- Mg3HgSe4 in Pmm2: GGA-PBEsol atomic volume 26.8 A^3/atom
- rhombohedral C₄H₆N₄O₄ in R-3, rhombohedral, 6 GPa: r2SCAN+D3(BJ) atomic volume 7.6 A^3/atom; vs experiment: C4H6N4O4 (R-3) at ambient pressure: volume = 9.41 Å³/atom (293 K, diffraction)